formula	space group	case	theory	remark	result	experimental value
rhombohedral ZrTiRu3RhAlSi	R3m	-	HSE06 hybrid DFT	-	formation enthalpy -1.13 eV atom⁻¹	-
tetragonal LaTh2CuAs4 (321) surface	I-42d	-	r2SCAN meta-GGA	perhaps lowered by a distortion	surface energy γ 1.15 J/m²	-
orthorhombic RuSiSe	Pmn21	-	r2SCAN+rVV10	-	crystallographic density D_x 7.04 g/cm³; signed distance to the hull of all other phases (positive above) 163 meV per atom; cohesive energy (E_coh) 5.17 eV atom⁻¹	-
rhombohedral CsK8Br (01-18) surface	R-3m	-	r2SCAN meta-GGA	-	workfunction 2.18 eV	-
monoclinic TaS3	P21/m	-	vdW-DF3-opt2	-	crystallographic density D_x 6.16 g/cm³; signed distance to the hull of all other phases (positive above) 22 meV per atom; N(E_F) 0.17 per eV per atom	density = 6.2 g/cm³ (monoclinic, X-ray diffraction)
rhombohedral WTe9O30	R-3	temperature: 300	HSE06 hybrid DFT	-	HSE06 κ_ph(300 K) along the crystallographic c axis from the Peierls–Boltzmann equation 43.20 W/m·K	-
rhombohedral La2CuFeO6	R-3	-	r2SCAN+U	-	crystallographic density D_x 6.94 g/cm³; signed distance to the hull of all other phases (positive above) -4 meV per atom	-
CaZn3O4	Pmn21	-	HSE06 hybrid DFT	-	calculated smallest direct gap 3.05 eV	-
trigonal Ge4SbTe4	P3m1	-	HSE06 hybrid DFT	-	calculated smallest direct gap 0.55 eV	-
ScWMoB6	R3m	-	r2SCAN meta-GGA	-	formation enthalpy -0.62 eV atom⁻¹	-
monoclinic TiS3	P21/m	-	r2SCAN+rVV10	-	modulus of elasticity in shear 27 GPa; E 68 GPa	-
orthorhombic PbSn3O8	C222	-	r2SCAN+rVV10	-	formation enthalpy -1.61 eV atom⁻¹	-
orthorhombic MgCo2O4	Pnma	-	r2SCAN meta-GGA	-	aa component of the lattice thermal conductivity tensor at 300 K (BTE with r2SCAN force constants) 6.50 W/m·K; κ_ph(300 K) parallel to b from the Peierls–Boltzmann equation at the r²SCAN level 25.90 W/m·K; lattice thermal conductivity along the c axis at 300 K (BTE, r2SCAN) 9.61 W/m·K; κ-weighted median phonon MFP (r2SCAN, BTE, 300 K) 22.5 nm; directionally averaged lattice thermal conductivity κ_l at 300 K for a monoisotopic composition (Peierls–Boltzmann equation, r2SCAN) 14.22 W/m·K; Γ_4ph/Γ_total of heat-carrying phonons at 300 K (r2SCAN, BTE) 9.7 %	-
cubic ordered Hf0.875Ti0.125O2	F-43m	-	GGA-PBEsol	-	B_0 234 GPa	-
cubic Tm4S3	Pm-3m	-	r2SCAN meta-GGA	-	crystallographic density D_x 8.31 g/cm³; signed distance to the hull of all other phases (positive above) 72 meV per atom; N(E_F) 0.39 per eV per atom	-
AlGe8As	R3m	wavelength: 940, thickness: 800, diameter: 10, bias: 2.8, gap: HSE06, bands: hse06	a photodiode's simulation (drift-diffusion, with HSE06's gap and carriers and r2SCAN+rVV10's spectrum)	-	bandwidth (BW) as a photodiode 88.28 GHz; QE at 940 nm 84 %; bandwidth-efficiency product 74.59 GHz; photodiode saturation current density 33297.0 A/cm²	-
hexagonal MnPd3	P63/mmc	-	phonons alone in PBEsol, with the spins held in order, at 300 K	-	phonon contribution to the electrical resistivity at 300 K 12.23 μΩ-cm; phonon-limited electron mean free path at 300 K 18.5 nm	-
tetragonal V2WRe	P42/mmc	-	r2SCAN meta-GGA	-	formation enthalpy -0.17 eV atom⁻¹	-
monoclinic Sr2EuMgSi2O8	P2/c	-	r2SCAN meta-GGA	the magnetic order is undecided	largest atom-resolved magnetic moment 6.71 Bohr magnetons; saturation magnetisation μ_0M_s 0.46 T; FM stabilisation energy against the most favourable competing order 0.0 meV per magnetic atom	-
Ag3Cu8AuO6	C2/m	(20-3) surface	r2SCAN+U	-	surface energy γ 0.44 J/m²	-
cubic LaPd3O4	Pm-3n	-	r2SCAN meta-GGA	-	B_0 182 GPa	-
tetragonal Ba8MnGe	P4/nmm	-	r2SCAN meta-GGA	-	formation enthalpy -0.16 eV atom⁻¹	-
trigonal Li2Ti3Pd2AuInAl2	P3m1	-	B3LYP	-	formation enthalpy -0.50 eV atom⁻¹	-
cubic W2MoTc (110) surface	Fm-3m	-	GGA-PBEsol	-	surface energy γ 3.22 J/m²	-
YBiTe	P3m1	-	r2SCAN+rVV10	-	modulus of elasticity in shear 19 GPa; E 47 GPa	-
triclinic SmAc3Be4O10 (001) surface	P1	-	r2SCAN meta-GGA	-	surface energy γ 1.21 J/m²	-
HfMoTe2SeS	P-3m1	temperature: 300	scattering in proportion to the density of states in r2SCAN with spin-orbit coupling	-	thermoelectric power of the undoped compound at 300 K, with relaxation time inversely proportional to the density of states -71 uV/K	-
rhombohedral PbBiTe2	R-3m	-	r2SCAN+rVV10, from the Fermi surface	-	mean free-carrier plasma frequency ω_pl 6.47 eV	-
Ga3OCl4	P-1	(1-10) surface	r2SCAN+rVV10	-	surface energy γ 0.14 J/m²	-
tetragonal Fe2WO6	P42/mnm	-	r2SCAN+U	-	modulus of elasticity in shear 101 GPa; E 262 GPa	-
hexagonal Sc2HfB6	P6/mmm	-	r2SCAN meta-GGA	-	formation enthalpy -0.96 eV atom⁻¹	-
rutile GeO2	P42/mnm	temperature: 300	HSE06 hybrid DFT	-	BTE-calculated κ_latt in the direction of easiest heat flow at 300 K (DFT-HSE06) 62.70 W/m·K; HSE06-BTE average κ_lat at 300 K with no isotope scattering 48.86 W/m·K; τ_4ph⁻¹/τ_tot⁻¹ for heat-carrying phonons at T = 300 K (HSE06, Boltzmann equation) 3.0 %; thermal-conductivity-weighted median phonon mean free path at 300 K from HSE06 BTE calculations 63.0 nm; phonon thermal conductivity along a at 300 K from the BTE with HSE06 force constants 38.25 W/m·K; κ_ph,b (300 K, HSE06 BTE) 38.25 W/m·K	GeO2 (P42/mnm): thermal conductivity = 52.9 W/(m K) (film, 1100 nm, along c, 300 K, time-domain thermoreflectance)